DFT results

- Ti₂Mo₈AlNi (P1̄, triclinic), at 3 GPa: DFT-r2SCAN longest Al bond length in the first coordination shell 3.172 Å, volumetric strain -1.408 %
- InAl2N3 (Amm2): DFT-PBEsol harmonic average of the effective mass of holes over crystal directions 0.805 mₑ
- KFeTa₂O₆ (Fm3̄m, cubic): DFT-PBEsol (remark: not the ground state) magnetic moment 0.3 μB/atom
- ScInTeS₅ (P1, triclinic): DFT-PBEsol E_f -0.6 eV per atom
- Pd₃InSn₂ (P6₃/mmc, hexagonal): DFT-HSE06 (remark: doubtful: it includes the strain energy of another functional's geometry) E_f -0.6 eV per atom
- copper(I) tetracyanoborate (CuBC₄N₄) (P4̄3m, cubic), +1% biaxial strain in the (110) plane: B3LYP (remark: doubtful: the step to a band edge, which was taken from another method's bands, may not hold here) computed smallest valence-to-conduction band gap at the same k-point 5.247 eV
- ZrRuCoIn (F4̄3m, cubic): DFT-HSE06 (remark: without LO-TO splitting) highest optical phonon frequency at Γ 217 cm-1
- half-Heusler NiMnSb (F-43m), +2.25% biaxial strain in the (001) plane: DFT-PBEsol atomic volume 17 Å³ per atom; vs expt.: unstrained NiMnSb (F-43m): volume 17.23 Å³/atom (diffraction)
- neptunium (Np) (P4/nmm, tetragonal), +1.2% biaxial strain in the (001) plane: SevenNet-l3i5 (machine-learned potential) minimum optical phonon frequency ω_min at the Γ point (imaginary modes negative) 38.93 cm-1
- YZnPb (P63/mmc): DFT-PBEsol elastic stiffness c33 80.24 GPa, elastic stiffness c44 56.01 GPa, ν (Hill average) 0.233, longitudinal wave speed cL in a polycrystal 3.782 km s⁻¹, speed of sound (shear waves, polycrystal) 2.231 km s⁻¹, elastic Debye temperature θD 257.7 K
- Ca₂HgO₂I₂ (C2/m, monoclinic): MACE-MPA-0+D3(BJ) (machine-learned potential) atomic volume 23 Å³ per atom
- Pt₅Au (Cmmm, orthorhombic), on the lattice of Pt5Ni: BEEF-vdW computed bandgap energy 0.0 eV